Q: What does r2SCAN give for AgMgAuSn [F-43m]?
A: The volume is 19.2 Å³ per atom.

Q: What does PBE give for YH3 [Pm-3m]?
A: The volume is 19.1 Å³ per atom.
Measurements on YH3 (P-3c1) find a volume of 9.57 Å³/atom (diffraction).